MnGa2Al6 in P-62m by PBEsol (remark: doubtful) → density of states within about 0.2 eV of the Fermi level 0.336 states/eV per atom
AuAlSnSe₄ in P1, no. 1 by PBEsol → density 6.158 g/cm³, mean distance to the nearest neighbour 2.452 Å, lattice constant a 6.826 Å, lattice constant b 6.953 Å, lattice constant c 12.58 Å
Rh in Fm-3m by PET-OMat-S (machine-learned potential) → volume 14.0 Å³/atom; vs expt.: volume = 13.75 Å³/atom (diffraction)
CdHg₃Te₄ in Pmn2₁, no. 31, -2.25% biaxial strain parallel to (001) by HSE06 → computed smallest direct gap 0.318 eV
monoclinic Cr₅Te₈ by LDA → density of states within about 0.4 eV of the Fermi level 0.486 states/eV per atom, spin polarisation near the Fermi level 67.48 %, largest spin moment on one atom 2.874 μB
Co3Ni2 in R-3m by MACE-MPA-0 (machine-learned potential) → energy of formation 0.01 eV/atom
In₂Ga₃P₄Sb in Cm, no. 8, under uniaxial strain of -2.4% in the [010] direction by r2SCAN → lattice constant a 13.43 Å, lattice constant b 3.978 Å, lattice constant c 10.02 Å, density 4.825 g/cm³, mean distance to the nearest neighbour 2.421 Å, shortest distance from P to its first shell of neighbours 2.365 Å
barium fluorosilicate in Fm-3m, no. 225 by PET-MAD-S 1.6 (machine-learned potential) → bulk modulus 53 GPa
Fe₈Ag in I4/mmm, no. 139, -3.6% biaxial strain parallel to (001) by r2SCAN → net moment 2.38 μB/atom
PSeSN₃Cl₂ in P-1, no. 2, at the lattice parameters of VSeSN₃Cl₂ by LAK → computed band gap 0.56 eV
Ta2Nb7 in C2/m, at 6 GPa by HSE12s → computed band gap 0.00 eV
D03 triiron aluminide, -1% biaxial strain parallel to (111) by EAM (force field) → energy relative to the unstrained cell 2.390 meV/atom, mean in-plane stress, positive in tension -3.095 GPa
CuAuAl₂Se₄ in I-4, no. 82, under 2 GPa pressure by MVS → computed band gap 1.93 eV
ScPt₅As in P4/mmm, no. 123 by MACE-MPA-0 (machine-learned potential) → elastic constant C44 64.89 GPa, Poisson's ratio (Hill average) 0.348, longitudinal speed of sound in a polycrystal 4.205 km/s, transverse speed of sound in a polycrystal 2.031 km/s, elastic Debye temperature 266.9 K
calcium nickel nitride in P4₂/mmc, no. 131 by HSE06 → volume 14.6 Å³/atom; vs expt.: volume = 14.98 Å³/atom (diffraction)
MnFe₃In₄ in P4/mmm, no. 123 by LDA (remark: doubtful: it relaxed to a cell whose proportions differ from the given one's by over 8%) → bulk modulus 101 GPa
SrLa₂S₂F₄ in I4/mmm, no. 139 by SevenNet-0+D3(BJ) (machine-learned potential) → bulk modulus 86 GPa
CrTi₂SiC₄ in P3m1, no. 156, at the lattice parameters of WTi₂SiC₄ by MS1 → density of states within about 0.2 eV of the Fermi level 0.083 states/eV per atom, spin polarisation near the Fermi level 99.96 %, largest spin moment on one atom 2.117 μB
Ta₃SBr₇ in Cm, no. 8, under uniaxial strain of +3% in the [010] direction by SevenNet-l3i5+D3(BJ) (machine-learned potential) → volume 25.1 Å³/atom
NiSb4Te7 in P-3m1 by LDA → volume 27.6 Å³/atom
Hf₃Zr₂MnGaSb₂ in Amm2, no. 38, magnetic moments reversed on every other (100) plane by HSE03 → density of states within about 0.4 eV of the Fermi level 0.438 states/eV per atom, largest spin moment on one atom 4.427 μB, energy relative to the ferromagnetic start 112.1 meV per Mn atom
Sc₄PtNi₂Ga in R-3m, no. 166 by PBEsol → lowest optical phonon at the zone centre (negative if imaginary) 56.78 cm⁻¹
Sn₂GeTeSe₃ in P1, no. 1, P1 chemical order, 42% hetero-pairs by r2SCAN → density 5.763 g/cm³, mean distance to the nearest neighbour 2.726 Å, lattice constant a 7.913 Å, lattice constant b 7.972 Å, lattice constant c 8.016 Å
Nb₂Re₂S₇Te in Pm, no. 6, under uniaxial strain of +1.5% in the [010] direction by r2SCAN+D3(BJ) → mean electron mass 2.52 m_e